DFT results

[DFT (LDA)] SnSi2Ge3 (P3m1, trigonal), -0.5% uniaxial strain along [0001]: unit-cell parameter a = 4.021 Å, lattice parameter c = 9.813 Å, density = 4.746 g/cm^3, average nearest-neighbor distance ⟨d_NN⟩ = 2.407 Å, smallest first-neighbour distance of germanium = 2.358 Å, distance from germanium to the furthest atom in its first coordination sphere = 2.607 Å
[PBEsol+D3(BJ)] GeC (P3m1), -4.5% biaxial strain in the (0001) plane: volume per atom = 11.0 Å³/atom
[vdW-DF-cx] In5N2P3 (Imm2, orthorhombic), -1.5% uniaxial strain along [100]: strain-induced change in total energy = 1.470 meV atom⁻¹, uniaxial normal stress (compression negative) = -1.463 GPa
[hybrid DFT (HSE06)] cubic SrHfO3 (Pm-3m, cubic): calculated electronic band gap = 5.31 eV [measured: band gap 6.1 eV (cubic perovskite)]
[DFT (PBE)] ZnWO4 (P2/c, monoclinic), -1% biaxial strain in the (100) plane (remark: doubtful): direction-averaged hole mass m_h (harmonic mean) = 2.086 m0
[rSCAN] InGa2PAs2 (Imm2), -3% biaxial strain in the (001) plane, other dimensions held: direction-averaged hole mass m_h (harmonic mean) = 0.159 m0
[DFT (r2SCAN)] Hf3S4Se2, 2D form: direction-averaged hole mass m_h (harmonic mean) = 0.238 m0
[DFT (PBE)] InAl2P3 (P3m1, trigonal): calculated minimum direct band gap = 1.929 eV
[MS2] w-BN (P63mc, hexagonal), at 4 GPa: volume per atom = 5.8 Å³/atom [measured: BN (F-43m) at ambient pressure: volume 5.91 Å³/atom (diffraction)]
[DFT (r2SCAN)] In6P5As (C222): calculated minimum direct band gap = 0.859 eV
[r²SCAN+rVV10] YSc2InN4 (I4/mmm, tetragonal), +2.25% shear strain between [110] and [001]: strain-induced change in total energy = 2.711 meV atom⁻¹, τ = 3.067 GPa
[hybrid DFT (HSE06)] TiTaO4 (Pnc2, orthorhombic), on the lattice of ScTaO4: maximum local spin moment = 0.691 μ_B